Simulation summary

Within r²SCAN, monoclinic Sn3Cu2Au (space group Cm) (-0.75% biaxial strain parallel to (001)) is found to have a cell length a of 12.60 Å, a b-axis length of 4.203 Å, a cell length c of 9.051 Å, a volumetric mass density of 9.428 g/cm³, an average nearest-neighbour interatomic distance of 2.608 Å and a shortest Cu nearest-neighbour distance of 2.492 Å.

Within PBE, rhombohedral NbTi3HfN5 (space group R3m) (+1% biaxial strain parallel to (0001)) is found to have a cell length a of 3.105 Å, a cell length c of 37.37 Å, a volumetric mass density of 7.745 g/cm³, an average nearest-neighbour interatomic distance of 2.166 Å, a shortest Hf nearest-neighbour distance of 2.218 Å and a d_max from Hf to its first coordination shell of 2.224 Å.

HP3-silicon disulfide (+1.6% biaxial strain parallel to (001)) was studied in PBE, where its cell length a equals 5.730 Å, its cell length c equals 8.584 Å, its volumetric mass density equals 2.173 g/cm³, its average nearest-neighbour interatomic distance equals 2.154 Å, its shortest S nearest-neighbour distance equals 2.154 Å and its d_max from S to its first coordination shell equals 2.154 Å. Experimentally, unstrained SiS2 (I-42d) has a = 5.42, c = 8.718 Å (X-ray diffraction). Experimentally, unstrained SiS2 (orthorhombic, Ibam) has a density of 2.02 g/cm³.

hexagonal PdEu2Si3 (space group P6/mmm) was studied in PBE+U, where its cell length a equals 8.352 Å and its cell length c equals 4.461 Å. In experiments on it, a = 8.319, c = 4.359 Å (diffraction).

Within PBEsol, a sheet of W3S5Te is found to have a cell length a of 5.528 Å, an average nearest-neighbour interatomic distance of 2.433 Å and a height difference Δz between the highest and lowest atoms of 3.518 Å.

Bi2FeAlO6 (space group R3) was studied in PBEsol, where its cell length a equals 5.486 Å, its cell length c equals 13.59 Å, its volumetric mass density equals 8.393 g/cm³ and its average nearest-neighbour interatomic distance equals 2.001 Å.

tetragonal PZT 50/50 (Pb2ZrTiO6) (space group I4mm) was studied in r²SCAN, where its cell length a equals 5.694 Å, its volumetric mass density equals 7.954 g/cm³ and its average nearest-neighbour interatomic distance equals 2.054 Å.

Within PBE, m-zirconia (-0.5% biaxial strain parallel to (010)) is found to have a cell length a of 5.166 Å, a b-axis length of 5.267 Å, a cell length c of 5.353 Å, a volumetric mass density of 5.701 g/cm³, an average nearest-neighbour interatomic distance of 2.097 Å and a shortest O nearest-neighbour distance of 2.063 Å. Experiment gives ZrO2 (P21/c) a = 5.148, b = 5.203, c = 5.316 Å (on the paper's own axes). Experiment gives unstrained ZrO2 (monoclinic, P21/c) a density of 5.7 g/cm³.

gamma-TiCu (space group P4/nmm) was studied in PBEsol, where its cell length a equals 3.077 Å, its cell length c equals 5.843 Å, its volumetric mass density equals 6.690 g/cm³ and its average nearest-neighbour interatomic distance equals 2.566 Å. In the lab, it shows a = 3.12, c = 5.9 Å (γ, B11). In the lab, TiCu (amorphous) shows a density of 6.25 g/cm³.

orthorhombic GaZn3Ni3Sb (space group Amm2) (+2.4% biaxial strain parallel to (001)) was studied in PBEsol, where its cell length a equals 4.327 Å, its b-axis length equals 5.547 Å, its cell length c equals 9.154 Å, its volumetric mass density equals 8.522 g/cm³, its average nearest-neighbour interatomic distance equals 2.526 Å and its shortest Ga nearest-neighbour distance equals 2.508 Å.

Pt2Al3 (space group P-3m1) (at 8 GPa) was studied in r²SCAN, where its cell length a equals 4.144 Å, its cell length c equals 5.130 Å, its volumetric mass density equals 10.26 g/cm³, its average nearest-neighbour interatomic distance equals 2.477 Å, its shortest Pt nearest-neighbour distance equals 2.461 Å and its d_max from Pt to its first coordination shell equals 2.939 Å. In experiments on Pt2Al3 (Ni2Al3 type, P-3m1) at ambient pressure, a = 4.207, c = 5.173 Å (powder XRD with LaB6 standard). In experiments on Pt2Al3 (phase not stated) at ambient pressure, the density is 9.862 g/cm³ (phase stable below 1794 K, X-ray).

Within PBE+U, orthorhombic VAgLi2O4 (space group Pmn2_1) is found to have a cell length a of 6.815 Å, a b-axis length of 5.494 Å and a cell length c of 5.326 Å.

rhombohedral Hg4CdS5 (space group R3m) was studied in PBEsol, where its cell length a equals 4.150 Å, its cell length c equals 50.74 Å, its volumetric mass density equals 7.077 g/cm³, its average nearest-neighbour interatomic distance equals 2.538 Å, its shortest S nearest-neighbour distance equals 2.527 Å and its d_max from S to its first coordination shell equals 2.547 Å.

rhombohedral Ni4CoSi10 (space group R-3m) (under uniaxial strain of -2.25% in the [0001] direction) was studied in r²SCAN, where its cell length a equals 3.806 Å, its cell length c equals 45.35 Å, its volumetric mass density equals 5.031 g/cm³, its average nearest-neighbour interatomic distance equals 2.279 Å, its shortest Ni nearest-neighbour distance equals 2.272 Å and its d_max from Ni to its first coordination shell equals 2.338 Å.

hexagonal MoWN2 (space group P6_3/mmc) (under uniaxial strain of +0.75% in the [0001] direction) was studied in PBEsol, where its cell length a equals 2.826 Å, its cell length c equals 11.51 Å, its volumetric mass density equals 12.84 g/cm³, its average nearest-neighbour interatomic distance equals 2.164 Å, its shortest W nearest-neighbour distance equals 2.200 Å and its d_max from W to its first coordination shell equals 2.200 Å.

tetragonal silver cobalt oxide (AgCoO2) (space group P4/mmm) (under 8 GPa) was studied in PBE (remark: not the ground state), where its cell length a equals 3.072 Å, its cell length c equals 4.588 Å, its volumetric mass density equals 7.625 g/cm³, its average nearest-neighbour interatomic distance equals 2.172 Å, its shortest Ag nearest-neighbour distance equals 2.172 Å and its d_max from Ag to its first coordination shell equals 2.294 Å.

Within PBEsol, GeSi2O6 (space group C2) (+2.4% uniaxial strain along [001]) is found to have a cell length a of 8.601 Å, a b-axis length of 4.912 Å, a cell length c of 5.637 Å, a volumetric mass density of 3.135 g/cm³, an average nearest-neighbour interatomic distance of 1.640 Å and a shortest Si nearest-neighbour distance of 1.623 Å.

Mg4InFeO7 (space group P63/mmc) was studied in PBE+U, where its cell length a equals 3.359 Å and its cell length c equals 32.75 Å.

Within r²SCAN, tetragonal SnTiBa2O6 (space group P4/mmm) (under uniaxial strain of -1% in the [001] direction) is found to have a cell length a of 5.758 Å, a cell length c of 4.038 Å, a volumetric mass density of 6.662 g/cm³, an average nearest-neighbour interatomic distance of 2.172 Å, a shortest O nearest-neighbour distance of 1.985 Å and a d_max from O to its first coordination shell of 2.087 Å.

Within PBE, Ir6Pt (space group R-3m) (+0.5% uniaxial strain along [0001]) is found to have a cell length a of 2.742 Å, a cell length c of 47.32 Å, a volumetric mass density of 21.80 g/cm³, an average nearest-neighbour interatomic distance of 2.725 Å, a shortest Pt nearest-neighbour distance of 2.742 Å and a d_max from Pt to its first coordination shell of 2.810 Å.

ZrTiV2N4 (space group P2/m) was studied in r²SCAN (remark: doubtful), where its cell length a equals 5.179 Å, its b-axis length equals 3.039 Å, its cell length c equals 5.263 Å, its volumetric mass density equals 6.326 g/cm³, its average nearest-neighbour interatomic distance equals 2.104 Å and its conventional-cell β equals 109.8 deg.

Within PBE, orthorhombic VTiGe2Si2 (space group F222) is found to have a cell length a of 4.828 Å, a b-axis length of 8.345 Å, a cell length c of 8.600 Å, a volumetric mass density of 5.756 g/cm³, an average nearest-neighbour interatomic distance of 2.556 Å and a shortest Si nearest-neighbour distance of 2.549 Å.

rhombohedral tetratantalum hafnium pentacarbide (HfTa4C5) (space group R-3m) (+0.5% biaxial strain parallel to (0001)) was studied in PBEsol, where its cell length a equals 3.178 Å, its cell length c equals 38.56 Å, its volumetric mass density equals 14.22 g/cm³, its average nearest-neighbour interatomic distance equals 2.232 Å, its shortest C nearest-neighbour distance equals 2.220 Å and its d_max from C to its first coordination shell equals 2.282 Å.

Within PBEsol, 51R-silicon carbide (space group R3m) is found to have a cell length a of 3.078 Å, a cell length c of 128.4 Å, a volumetric mass density of 3.223 g/cm³, an average nearest-neighbour interatomic distance of 1.885 Å, a shortest Si nearest-neighbour distance of 1.884 Å and a d_max from Si to its first coordination shell of 1.893 Å. Experiment gives it a = 3.073, c = 128.17 Å (51R) and a density of 3.218 g/cm³ (51R, 300 K).

rhombohedral Ga3CoO6 (space group R3) was studied in PBE+U, where its cell length a equals 5.007 Å and its cell length c equals 13.48 Å.

trigonal CuNiCo10 (space group P3m1) was studied in PBE, where its cell length a equals 2.495 Å, its cell length c equals 24.37 Å, its volumetric mass density equals 8.994 g/cm³ and its average nearest-neighbour interatomic distance equals 2.458 Å.

rhombohedral AlBNAs (space group R3m) was studied in PBEsol, where its cell length a equals 3.249 Å, its cell length c equals 16.26 Å, its volumetric mass density equals 4.248 g/cm³, its average nearest-neighbour interatomic distance equals 1.791 Å, its shortest B nearest-neighbour distance equals 1.582 Å and its d_max from B to its first coordination shell equals 1.582 Å.

monoclinic Mn2Cu3Na8O10 (space group Cm) was studied in PBE+U, where its cell length a equals 8.214 Å, its b-axis length equals 14.30 Å, its cell length c equals 5.846 Å and its conventional-cell β equals 110.9 deg.

Within PBE+D3(BJ), Bi4AsTe4I (space group C2/m) (+3% biaxial strain in the (100) plane) is found to have a cell length a of 19.38 Å, a b-axis length of 4.463 Å, a cell length c of 7.847 Å, a volumetric mass density of 7.627 g/cm³, an average nearest-neighbour interatomic distance of 3.093 Å and a shortest I nearest-neighbour distance of 3.301 Å.

orthorhombic zinc germanium nitride (space group Pna2_1) (-3% biaxial strain parallel to (001)) was studied in PBEsol, where its cell length a equals 5.281 Å, its b-axis length equals 6.216 Å, its cell length c equals 5.268 Å, its volumetric mass density equals 6.377 g/cm³, its average nearest-neighbour interatomic distance equals 1.872 Å and its shortest Ge nearest-neighbour distance equals 1.835 Å. In experiments on ZnGeN2 (Pna21), a = 5.454, b = 6.441, c = 5.194 Å (diffraction, on the paper's own axes).

Within PBE+D3(BJ), trigonal ReMoS4 (space group P-3m1) (under 1 GPa) is found to have a cell length a of 3.130 Å, a cell length c of 23.66 Å, a volumetric mass density of 6.793 g/cm³, an average nearest-neighbour interatomic distance of 2.393 Å, a shortest S nearest-neighbour distance of 2.382 Å and a d_max from S to its first coordination shell of 2.413 Å.

orthorhombic TlCsBrF2 (space group Imm2) (under uniaxial strain of +2% in the [001] direction) was studied in PBE, where its cell length a equals 7.886 Å, its b-axis length equals 9.711 Å, its cell length c equals 7.747 Å, its volumetric mass density equals 5.096 g/cm³, its average nearest-neighbour interatomic distance equals 2.561 Å and its shortest F nearest-neighbour distance equals 2.218 Å.